Computed values

Formula & Symmetry & System & Functional & Remark & Result & measured \\
\hline
CaY2Ru & #123 & - & r2SCAN & - & DOS within ~0.2 eV of E_F 0.651 states/eV per atom; intraband plasma frequency ω_p (isotropic average) 3.396 eV; ħω_p,ab 3.049 eV; c-axis Drude plasma frequency 4.002 eV; product of resistivity and electron mean free path, averaged over directions 20.69 10⁻¹⁶ Ω m²; resistivity–mean free path product in the basal plane 24.12 10⁻¹⁶ Ω m² & - \\
TiF2 & R3m & - & PET-OMat-S+D3(BJ) (machine-learned potential) & - & volume 11.7 Å^3/atom & TiF2 (Fm-3m): volume 11.42 Å³/atom (diffraction) \\
ordered Mg0.25Hg0.75S0.5Te0.5 & #160 & +2% isotropic strain within the (0001) plane & PBEsol & - & E(ε) − E(0) 5.424 meV per atom; mean in-plane stress (negative in compression) 1.456 GPa & - \\
AlPTe3Se & #1 & - & r²SCANh & - & volume 32.4 Å^3/atom & - \\
AlB2-type WB2 & #191 & - & PBEsol & - & volume 8.7 Å^3/atom & volume 8.03 Å³/atom (diffraction) \\
SrKTlO2 & #12 & - & r²SCAN+D3(BJ) & - & mean electronic dielectric constant ε_∞ 4.363; orientationally averaged refractive index in the long-wavelength limit 2.089 & - \\
Rb3CdH5 & #140 & using the Cs3CdH5 cell parameters & PBEsol & without LO-TO splitting & highest-frequency Γ mode without LO–TO splitting 1363 cm-1 & - \\
La2Cu3Si & #25 & - & PBEsol & - & bulk elastic modulus 80 GPa & - \\